When Co₃Cu₂Ni₃ in R3̄m is calculated with EAM (force field), the cell volume per atom is 11.4 Å3/atom. We ran PBE on ZnAl2O4 spinel in Fd-3m (-2.4% biaxial strain in the (001) plane) and found that its elastic strain energy is 10.01 meV atom⁻¹ and its mean in-plane stress σ∥ (positive = tensile) is -6.788 GPa. When AgCo₂Cu in P6̄m2 is calculated with PBE (remark: doubtful), the density of states within about 0.2 eV of the Fermi energy is 0.989 states/eV per atom. When BiCe₂O₂ in I4/mmm (+3% biaxial strain parallel to (100)) is calculated with PET-OMat-S (machine-learned potential), the elastic strain energy is 13.54 meV atom⁻¹ and the mean in-plane stress σ∥ (positive = tensile) is 3.076 GPa. When O₂Ti in P4₂/nmc is calculated with LDA (remark: without LO-TO splitting), the maximum zone-center phonon frequency (no LO-TO splitting) is 702 cm-1. In the lab, O2Ti (rutile, P42/mnm) shows a highest zone-centre phonon of 826 cm⁻¹ (single crystal, B2g mode). We ran PBE+D3 on ordered Al₀.₇₅In₀.₂₅As in P4̄3m and found that its calculated smallest direct gap is 1.296 eV. When C in Fd3̄m (-0.5% strain applied along the [110] axis) is calculated with PBEsol, the frequency of the lowest Γ-point optical mode (negative values denote imaginary frequencies) is 1306 cm-1, the ⟨ε∞⟩ is 5.867 and the direction-averaged n(0) is 2.422. In the lab, unstrained C (diamond cubic, Fd-3m) shows a refractive index of 2.382 (single crystal, at 1650 nm, spectroscopic ellipsometry). In the lab, unstrained C (diamond, Fd-3m) shows an electronic permittivity of 5.7 (square of refractive index). We ran PBEsol on a sheet of PdTa2S5Se (+1% uniaxial strain along a shortest lattice vector) and found that its in-plane strain perpendicular to the loading direction is -0.144 %. We ran PBEsol on α-quartz O₂Si (ε_biax = +2.25% in the (0001) plane, all other strains zero) and found that its elastic strain energy is 2.130 meV atom⁻¹ and its mean in-plane stress σ∥ (positive = tensile) is 1.511 GPa. We ran PBEsol on CoNiO₂ in R3̄m (+0.75% strain applied along the [0001] axis) and found that its cell volume per atom is 8.8 Å3/atom. We ran GW (G0W0@PBE) on CdZnSSe in Pmm2 and found that its calculated band-gap energy is 1.62 eV. When Cd0.5Zn0.5S0.5Se0.5 (wurtzite, P63mc) is measured, the band gap is 2.45 eV (film, 300 K, optical transmission). When ordered Zr₀.₅Ti₀.₅Se₂ in P3̄m1 (cell parameters taken from ZrTiS₄) is calculated with PBE+D3(BJ), the c33 is 149.2 GPa, the c44 is 43.14 GPa and the isotropic Poisson ratio (VRH) is 0.253. When CuS₃Ta in Pnma is calculated with PBEsol, the electron band mass is 0.81 m_e. We ran PET-OMat-S (machine-learned potential) on Ti3W3Al2C4 in P3m1 and found that its modulus of rigidity (Hill average) is 111.9 GPa, its aggregate Young's modulus Y (VRH) is 279.9 GPa, its c11 is 316.1 GPa, its c12 is 88.90 GPa, its c13 is 139.9 GPa and its c33 is 318.6 GPa. We ran PBEsol on LiGaGe in P63mc (+2% biaxial strain in the (0001) plane) (remark: doubtful) and found that its density of states within about 0.2 eV of the Fermi energy is 0.110 states/eV per atom. We ran PBEsol on ordered In₀.₂₅Ga₀.₇₅Sb in P4̄3m and found that its calculated band-gap energy is 0.00 eV. Experiment gives In0.25Ga0.75Sb (alloy, F-43m) a band gap of 0.5 eV (polycrystal, 300 K, electrical and optical).